DFT results

Within HSE06, SrCsI3 (Pnma) is found to have a calculated band gap of 5.09 eV. Within r2SCAN+rVV10, Ta2CoS6 (R-3m) is found to have a volumetric mass density of 6.11 g/cm3, an energy above the lowest-energy combination of other phases of 87 meV atom⁻¹, an atomisation energy per atom of 5.35 eV atom⁻¹ and a Fermi-level density of states of 0.57 per eV per atom. Hg2TlKTe4 (I-42m) (start: HSE06) was studied in G₀W₀@HSE06 with spin-orbit coupling, where its G₀W₀ margin of the topological class equals 0.24 eV. Within r2SCAN, BiPO4 (P31m) is found to have a calculated band gap of 2.49 eV. Measurements on BiPO4 (P21/c) find an optical gap of 3.8 eV (from a Tauc plot for an indirect gap, at an unstated temperature, by diffuse reflectance, on a powder).